At the rev-vdW-DF2 level, GePbCSn (space group P3m1) shows a ΔHf of 0.74 eV/atom. At the r2SCAN meta-GGA level, Pt2Se3Te (space group P-3m1) (remark: doubtful: it includes the strain energy of another functional's geometry) shows a ΔHf of -0.41 eV/atom. According to DFT (PBEsol), Sn2BiTaO6 (space group Fm-3m) has a ΔHf of -1.57 eV/atom. According to AM05, CuAl2-type CrSb2 (space group I4/mcm) (spins ferromagnetic) (remark: doubtful: it includes the strain energy of another functional's geometry) has a ΔHf of 0.12 eV/atom. According to DFT-LDA, SnGeTe2 (space group Pmn21) (remark: doubtful: it includes the strain energy of another functional's geometry) has a ΔHf of -0.11 eV/atom. At the DFT (PBEsol) level, Ta3VO10 (space group Cm) shows a ΔHf of -2.60 eV/atom. According to PW91, Mg14MoGa (space group Amm2) (remark: doubtful: it includes the strain energy of another functional's geometry) has a ΔHf of 0.08 eV/atom. According to r2SCAN+rVV10, Re2FeB2 (space group P4/mbm) (remark: doubtful: it includes the strain energy of another functional's geometry) has a ΔHf of -0.15 eV/atom. According to DFT-LDA, Ni4AuCuSn2 (space group R-3m) (remark: doubtful: it includes the strain energy of another functional's geometry) has a ΔHf of -0.12 eV/atom. According to DFT (PBE), Ga2B2N3As (space group Pmm2) has a ΔHf of -0.21 eV/atom. According to DFT (PBEsol), CsAsF6 (space group R-3) has a ΔHf of -2.48 eV/atom. According to SCAN, Mg2LaNbO6 (space group C2/m) (remark: doubtful: it includes the strain energy of another functional's geometry) has a ΔHf of -3.04 eV/atom. At the PET-MAD-S 1.6 (machine-learned potential) level, In2AlN2Sb (space group I-4m2) shows a ΔHf of -0.34 eV/atom. At the DFT (PBEsol) level, C15 HfCo2 (space group Fd-3m) (spins ferromagnetic) (remark: doubtful: it includes the strain energy of another functional's geometry) shows a ΔHf of -0.37 eV/atom. When HfCo2 (Fd-3m) is measured, the formation enthalpy is -118 kJ/mol (by direct synthesis calorimetry). According to DFT (PBE), Sm3Fe4Si4 (space group Immm) has a ΔHf of -0.48 eV/atom. According to DFT (PBE), Hf2Si2PCl (space group P4mm) has a ΔHf of -0.81 eV/atom. According to r2SCAN meta-GGA, WMoSe2Te2 (space group P-6m2) (remark: doubtful: it includes the strain energy of another functional's geometry) has a ΔHf of -0.43 eV/atom. At the r2SCAN meta-GGA level, Ge3Si3N8 (space group R3) (remark: doubtful: it includes the strain energy of another functional's geometry) shows a ΔHf of -0.66 eV/atom. At the DFT (PBE) level, Ni2GeSi (space group P21/m) (remark: doubtful: it includes the strain energy of another functional's geometry) shows a ΔHf of -0.38 eV/atom. At the r2SCAN meta-GGA level, Ga5PAs4 (space group R3m) (remark: doubtful: it includes the strain energy of another functional's geometry) shows a ΔHf of -0.46 eV/atom. At the DFT (PBE) level, Pb2HfNbO6 (space group P4/mmm) (remark: doubtful: it includes the strain energy of another functional's geometry) shows a ΔHf of -2.22 eV/atom. At the PBE+D3 level, InGaS2 (space group P-6m2) shows a ΔHf of -0.67 eV/atom. At the RPBE level, Ti2CoNi3Si6 (space group Amm2) (remark: doubtful: it includes the strain energy of another functional's geometry) shows a ΔHf of -0.36 eV/atom. According to DFT (PBE), Zr2Nb2Cr5Mn3 (space group P63/mmc) has a ΔHf of -0.07 eV/atom.